First-principles data

As measured, CsNO3 (P31) has a = 10.95, c = 7.8 Å (diffraction). Calculations on CsNO3-II with revPBE (remark: it relaxed far from the starting structure) yield a unit cell dimension a of 11.953 Å and a c-axis lattice parameter of 8.030 Å.

When ZrS3 (P21/m) is measured, a = 5.124, b = 3.624, c = 8.98 Å (diffraction, on the paper's own axes). Calculations on ZrS3 (P21/m) with revTPSS (remark: it relaxed far from the starting structure) yield a unit cell dimension a of 5.176 Å, a unit-cell parameter b of 3.627 Å, a c-axis lattice parameter of 10.428 Å and a lattice angle β of 96.52 degrees.

In the lab, BaTiO3 (Pm-3m) shows a = 4.012 Å (cubic perovskite, above 200 C). Calculations on cubic BaTiO3 (Pm-3m) with PBE yield a unit cell dimension a of 4.018 Å.

Measurements on Sn2P2Se6 (P21/c) find a = 6.81, b = 7.679, c = 11.706 Å (diffraction structure determination, on the paper's own axes). Calculations on Sn2P2Se6 (P21/c) with optB88-vdW yield a unit cell dimension a of 6.969 Å, a unit-cell parameter b of 7.661 Å, a c-axis lattice parameter of 11.920 Å and a lattice angle β of 124.52 degrees.

Calculations on titanite (CaTiSiO5) (C2/c) with r²SCANh yield a unit cell dimension a of 6.562 Å, a unit-cell parameter b of 8.677 Å, a c-axis lattice parameter of 7.021 Å and a lattice angle β of 113.82 degrees.

Experiment gives Pt5Se4 (P21/c) a = 6.577, b = 4.61, c = 11.122 Å (X-ray diffraction, on the paper's own axes). Calculations on Pt5Se4 (P21/c) with vdW-DF3-opt2 yield a unit cell dimension a of 6.638 Å, a unit-cell parameter b of 4.649 Å, a c-axis lattice parameter of 11.220 Å and a lattice angle β of 101.41 degrees.

When ZrB12 (Fm-3m) is measured, a = 7.407 Å (293 K, diffraction). With r²SCANh, we obtain for ZrB12 (Fm-3m) a unit cell dimension a of 7.382 Å.

Measurements on Pt2Al3 (P-3m1) find a = 4.208, c = 5.172 Å (Ni2Al3 type). With HSE06, we obtain for Pt2Al3 (P-3m1) a unit cell dimension a of 4.220 Å and a c-axis lattice parameter of 5.159 Å.

As measured, VIr (Cmmm) has a = 5.791, b = 6.756, c = 2.796 Å (diffraction, on the paper's own axes). With B3LYP, we obtain for alpha-VIr a unit cell dimension a of 5.787 Å, a unit-cell parameter b of 6.801 Å and a c-axis lattice parameter of 2.859 Å.

In experiments on Tl2CdSnSe4 (I-42m), a = 8.049, c = 6.857 Å (polycrystal, powder X-ray diffraction). With PBE+D3, we obtain for Tl2CdSnSe4 (I-42m) a unit cell dimension a of 8.013 Å and a c-axis lattice parameter of 6.883 Å.

In experiments on CdS (P63mc), a = 4.139, c = 6.719 Å (X-ray diffraction). Calculations on hexagonal CdS with r²SCAN+D4 yield a unit cell dimension a of 4.149 Å and a c-axis lattice parameter of 6.737 Å.

In the lab, Dy4GaSbS9 (Aea2) shows a = 13.476, b = 13.81, c = 14.011 Å (293 K, diffraction, on the paper's own axes). Calculations on Dy4GaSbS9 (Aea2) with r²SCAN+D4 yield a unit cell dimension a of 13.443 Å, a unit-cell parameter b of 13.779 Å and a c-axis lattice parameter of 14.013 Å.

In experiments on ThC2 (C2/c), a = 6.691, b = 4.231, c = 6.744 Å (monoclinic C2/c, powder, on the paper's own axes). Calculations on α-ThC2 (C2/c) with HSE06 yield a unit cell dimension a of 6.684 Å, a unit-cell parameter b of 4.231 Å, a c-axis lattice parameter of 6.733 Å and a lattice angle β of 103.29 degrees.

In the lab, V2C (Pbcn) shows a = 4.57, b = 5.742, c = 5.026 Å (diffraction, on the paper's own axes). Calculations on V2C (Pbcn) with optB88-vdW yield a unit cell dimension a of 4.527 Å, a unit-cell parameter b of 5.747 Å and a c-axis lattice parameter of 5.028 Å.

Experimentally, ZrMo2 (Fd-3m) has a = 7.548 Å (diffraction). Calculations on C15 ZrMo2 (Fd-3m) with r²SCAN+rVV10 yield a unit cell dimension a of 7.579 Å.

When LaAl2 (Fd-3m) is measured, a = 8.18 Å (C15 (Cu2Mg type), diffraction). Calculations on MgCu2-type LaAl2 with r²SCANh yield a unit cell dimension a of 8.126 Å.

Measurements on CeIn3 (Pm-3m) find a = 4.689 Å (powder, graphical extrapolation to 293 K, X-ray diffraction). With HSE06+D3, we obtain for CeIn3 (Pm-3m) a unit cell dimension a of 4.624 Å.

Measurements on LiAl(PO4)(OH) (P-1) find a = 5.18, b = 7.15, c = 5.04 Å (triclinic montebrasite, structure determination from earlier work, on the paper's own axes). With r2SCAN, we obtain for LiAl(PO4)(OH) (P-1) a unit cell dimension a of 5.032 Å, a unit-cell parameter b of 5.192 Å, a c-axis lattice parameter of 7.037 Å, an interaxial angle alpha of 106.55 degrees, a lattice angle β of 109.33 degrees and a unit cell angle ∠(a, b) of 97.93 degrees.

In the lab, Au2HfAl (Fm-3m) shows a = 6.55 Å (Cu2AlMn type, from two-phase alloy of this nominal composition, X-ray powder diffraction). With r2SCAN, we obtain for Au2HfAl (Fm-3m) a unit cell dimension a of 6.563 Å.

As measured, ThN (Fm-3m) has a = 5.16 Å. Calculations on rock-salt ThN with revTPSS yield a unit cell dimension a of 5.155 Å.

Experimentally, Ti4Ni2O (Fd-3m) has a = 11.3 Å (E9_3). Calculations on Ti4Ni2O (Fd-3m) with AM05 yield a unit cell dimension a of 11.176 Å.

In the lab, RbCu2VS4 (Ama2) shows a = 7.382, b = 18.187, c = 5.413 Å (293 K, diffraction, on the paper's own axes). With r2SCAN, we obtain for RbCu2VS4 (Ama2) a unit cell dimension a of 7.420 Å, a unit-cell parameter b of 18.442 Å and a c-axis lattice parameter of 5.402 Å.

Experimentally, Sb2Te3 (R-3m) has a = 4.258, c = 30.516 Å (tellurantimony). Calculations on rhombohedral Sb2Te3 (R-3m) with r²SCAN-L yield a unit cell dimension a of 4.308 Å and a c-axis lattice parameter of 32.368 Å.

When Cs2Cd3Te4 (Ibam) is measured, a = 6.667, b = 13.01, c = 15.39 Å (diffraction, on the paper's own axes). With vdW-DF3-opt2, we obtain for Cs2Cd3Te4 (Ibam) a unit cell dimension a of 6.717 Å, a unit-cell parameter b of 13.160 Å and a c-axis lattice parameter of 15.369 Å.

When NiF2 (P42/mnm) is measured, a = 4.65, c = 3.084 Å (diffraction). With rVV10, we obtain for rutile NiF2 (P42/mnm) a unit cell dimension a of 4.696 Å and a c-axis lattice parameter of 3.112 Å.

When Ba3Dy2P4S16 (Pbcn) is measured, a = 19.112, b = 10.265, c = 12.602 Å (293 K, diffraction, on the paper's own axes). Calculations on Ba3Dy2P4S16 (Pbcn) with r²SCAN+rVV10 yield a unit cell dimension a of 19.095 Å, a unit-cell parameter b of 10.243 Å and a c-axis lattice parameter of 12.597 Å.

In the lab, Li2In2SiSe6 (Cc) shows a = 12.621, b = 7.379, c = 12.58 Å (single crystal, 296 K, single-crystal diffraction, on the paper's own axes). Calculations on Li2In2SiSe6 (Cc) with PBE yield a unit cell dimension a of 12.859 Å, a unit-cell parameter b of 7.529 Å, a c-axis lattice parameter of 12.814 Å and a lattice angle β of 109.80 degrees.

In experiments on ErPdBi (F-43m), a = 6.595 Å (300 K, powder X-ray diffraction). Calculations on half-Heusler ErPdBi with r²SCAN0 yield a unit cell dimension a of 6.600 Å.

As measured, MnGeO3 (Pbca) has a = 5.477, b = 19.267, c = 9.248 Å (diffraction, on the paper's own axes). With r²SCAN+D3, we obtain for MnGeO3 (Pbca) (remark: D3 may have made this false) a unit cell dimension a of 5.445 Å, a unit-cell parameter b of 19.251 Å and a c-axis lattice parameter of 9.196 Å.

With HSE06, we obtain for TaCl3 (C2/m) a unit cell dimension a of 6.239 Å, a unit-cell parameter b of 9.854 Å, a c-axis lattice parameter of 7.124 Å and a lattice angle β of 98.61 degrees.

Measurements on CsCl (Pm-3m) find a = 4.11 Å (CsCl type, form stable below 445 C). With BLYP, we obtain for alpha-CsCl (Pm-3m) a unit cell dimension a of 4.316 Å.

When LaRh2 (Fd-3m) is measured, a = 7.64 Å (C15 Cu2Mg type). With LDA, we obtain for cubic Laves phase LaRh2 a unit cell dimension a of 7.517 Å.